Computed values

formula & space group & case & theory & remark & atomic volume [Å³ per atom] & measured \\
\hline
V2CO & P4/mmm & - & PBE & not the ground state & 9.2 & - \\
CuAg2Co & Ama2 & - & PBEsol & - & 13.9 & - \\
Sr2ScBiO6 & P4/mmm & - & PBEsol & - & 14.0 & - \\
GaInNSb & R3m & -2.4% axial strain in the [0001] direction & PBEsol & - & 21.2 & - \\
Pb3S2Se & P-3m1 & -0.75% axial strain in the [0001] direction & SevenNet-0 (machine-learned potential) & - & 28.0 & - \\
GaInSeTe & P-3m1 & - & r2SCAN+rVV10 & - & 29.9 & - \\
δ-MoN & P63mc & +2% uniaxial strain along [0001] & PBE & - & 10.2 & unstrained MoN (P63mc): volume 10.01 Å³/atom (diffraction) \\
zincblende InAs & F-43m & -1% axial strain in the [111] direction & r²SCAN & - & 28.3 & unstrained InAs (F-43m): volume 27.79 Å³/atom (diffraction) \\